DFT results

DFT (r2SCAN) gives hexagonal Al3Pt2 (P63/mmc) a magnetic moment of 0.00 μB per atom.

DFT (r2SCAN) predicts that trigonal AlCaAsS (P3m1) has a formation energy of -1.42 eV per atom.

r²SCAN+rVV10 predicts that monoclinic V2P2O7 (C2/m) has a magnetic moment of 0.00 μB per atom.

DFT (r2SCAN) gives rhombohedral Sc3O7As (R3m) a bulk modulus of 114 GPa.

DFT (r2SCAN) predicts that tetragonal VTaTi2C4 (I4/mmm) has a density of 7.72 g/cm³, a cohesive energy of 7.37 eV/atom and a states at Fermi level of 0.35 per eV per atom.

DFT (r2SCAN) gives NpRuB4 (Pbam) a volume of 10.3 Å³ per atom.

DFT-PBE gives hexagonal Os2B3 (P63/mmc) a magnetic moment of 0.00 μB per atom.

hybrid DFT (HSE06) predicts that orthorhombic PdLi2Se2 (Immm) has a calculated least direct gap of 1.45 eV.

r²SCAN+rVV10 predicts that tetragonal Ni2MgF6 (P42/mnm) has a density of 4.34 g/cm³, an energy above competing phases of 4 meV/atom and a cohesive energy of 4.69 eV/atom.

an optimally tuned hybrid (PBE-based, with a spin-orbit correction) gives chalcopyrite CuAlS2 (I-42d) a calculated excess of the least direct gap over the band gap, by the optimally tuned hybrid of 0.00 eV.

DFT (r2SCAN) gives half-Heusler IrZrSb a density of 10.61 g/cm³, an energy above competing phases of -350 meV/atom and a cohesive energy of 6.23 eV/atom.

GW (G₀W₀@HSE06) gives tetragonal MgBaAsF (P4/nmm) (start: HSE06) a calculated band gap of 3.02 eV.

hybrid DFT (HSE06) predicts that monoclinic KAsSeS (Pm) has a calculated band gap of 0.89 eV.

As measured, RuFe2Si (Fm-3m) has a saturation moment per atom of 1.218 μB (saturation magnetization at 5 K). DFT (r2SCAN) gives inverse Heusler RuFe2Si a largest atomic moment of 2.92 μB, a magnetisation of 1.27 T, a size of the spin polarisation at Fermi level of 44 % and a lead of parallel spins over the best other order of 81 meV per magnetic atom.

DFT (r2SCAN) gives hexagonal Be3AuTa2 (P63/mmc) a magnetic moment of 0.00 μB per atom.

DFT (r2SCAN) gives Rb3Ag2Cu2O8 (P-1) a share of O p in the states at the Fermi level of 75 %.